{"compound": "Sc4Rh7Si6", "space_group": "#229", "system": "pH: 1", "method": "a Pourbaix diagram (r²SCAN, with tabulated energies of ions and oxides)", "ΔG_pbx (pH 1, 0.8 V) [eV/atom]": 3.70, "proportion of atoms other than O and H forming aqueous or gaseous species at 0.8 V and pH 1 [%]": 59, "Pilling–Bedworth ratio for the O-containing solids formed at pH 1 and 0.8 V": 0.9}